Computed values

Task: estimate the MACE-MPA-0 (machine-learned potential) result for rhombohedral InScO₃ (space group #148).
Answer: formation energy from the elements -2.61 eV/atom

Task: estimate the DFT-PBEsol result for orthorhombic Ni₅Pd₄Fe₂Mn (space group #47).
Answer: cell volume per atom 12.3 Å³ per atom

Q: What does PBE+D3(BJ) give for MoReS4 (space group P-6m2) (at 2 GPa)?
A: The cell volume per atom is 16.4 Å³ per atom.

Q: What does DFT-PBEsol give for Cd2HgSe3 (space group P3m1)?
A: The bulk modulus B0 is 52 GPa.

Q: What does DFT-r2SCAN give for trigonal ordered Cd₀.₅Zn₀.₅Se₀.₅Te₀.₅ (space group #156) (remark: without LO-TO splitting)?
A: The maximum zone-center phonon frequency (no LO-TO splitting) is 183 cm-1.

Q: What does PBE+D3(BJ) give for TaReS3Se (space group P3m1)?
A: The net spin moment is 0.03 μ_B/atom.

Task: estimate the EAM (force field) result for trigonal NiWMo (space group #156).
Answer: bulk modulus B0 124 GPa

Q: What does DFT-PBE give for rhombohedral GaIn₆As₇ (space group #160) ((0001)-plane biaxial strain: -0.5%)?
A: The strain component in the direction normal to (0001) is 0.282 %.

Q: What does DFT-r2SCAN give for hexagonal Nb₂SrBa₃O₉ (space group #194) ((0001) biaxial strain, ε∥ = -2.25%, ε⊥ = 0)?
A: The mean NN distance is 2.142 Å, the d_min(Sr–first shell) is 2.390 Å and the longest Sr bond length in the first coordination shell is 2.390 Å.

Task: estimate the DFT-r2SCAN result for SnSiO4 (space group Cmmm).
Answer: εs 12.5

Task: estimate the SevenNet-0 (machine-learned potential) result for rhombohedral Al₂Ag₃Ni₃ (space group #160) (under 20 GPa pressure).
Answer: cell volume per atom 12.7 Å³ per atom

Q: What does B3LYP give for rhombohedral ZrAl₂BaO₆ (space group #155)?
A: The calculated bandgap is 4.90 eV.

Q: What does PET-MAD-S 1.6+D3(BJ) (machine-learned potential) give for rhombohedral InTe (space group #160) (at the lattice parameters of InSe) (remark: without LO-TO splitting)?
A: The maximum zone-center phonon frequency (no LO-TO splitting) is 246 cm-1.

Q: What does PET-OMat-S (machine-learned potential) give for Si2N2O (space group Cmc21) (+3% shear strain between [001] and [100])?
A: The E_strained − E_unstrained is 2.036 meV per atom and the shear component of the stress tensor is 1.780 GPa.

Task: estimate the DFT-PBE result for Hf2Zr3N5 (space group C2/m) (+1.5% shear strain between [001] and [010]).
Answer: calculated bandgap 0.00 eV

Q: What does rVV10 give for TaW2MoS8 (space group P-6m2)?
A: The density of electronic states g(E) within roughly 0.4 eV on either side of the Fermi level is 0.175 states/eV per atom.

Task: estimate the DFT-PBEsol result for cubic Nb (space group #225).
Answer: cell volume per atom 18.1 Å³ per atom
In experiments on Nb (Im-3m), the volume is 17.98 Å³/atom (diffraction).

Q: What does DFT-PBE give for GaAl2BN4 (space group Pm)?
A: The cell volume per atom is 9.7 Å³ per atom.

Task: estimate the DFT-PBE result for monoclinic Al₃YO₆ (space group #12).
Answer: cell volume per atom 11.7 Å³ per atom

Task: estimate the GW (G0W0@PBE) result for monoclinic InLiBr₂I₂ (space group #10) ((100)-plane biaxial strain: +2%).
Answer: calculated bandgap 2.79 eV

Q: What does LAK give for hexagonal ordered Al₃Si₀.₅Ge₀.₅ (space group #187) (uniaxial strain ∥ [11̄00]: +3%) (remark: doubtful: the k-mesh, or the interpolation on it, may be too coarse)?
A: The density of electronic states g(E) within roughly 0.2 eV on either side of the Fermi level is 0.415 states/eV per atom.

Q: What does DFT-r2SCAN give for trigonal CdGe₂Te₃ (space group #164)?
A: The length of lattice vector a is 4.271 Å, the c lattice constant is 10.33 Å, the density ρ is 6.521 g/cm³ and the mean NN distance is 2.999 Å.

Q: What does MACE-MPA-0+D3(BJ) (machine-learned potential) give for monoclinic AlGa₂GdO₆ (space group #8)?
A: The cell volume per atom is 12.3 Å³ per atom.

Q: What does DFT-PBE give for orthorhombic SnMgSiO₅ (space group #38) (uniaxial strain ∥ [001]: +0.8%) (remark: doubtful)?
A: The hole effective mass (harmonic mean over directions) is 2.815 m0.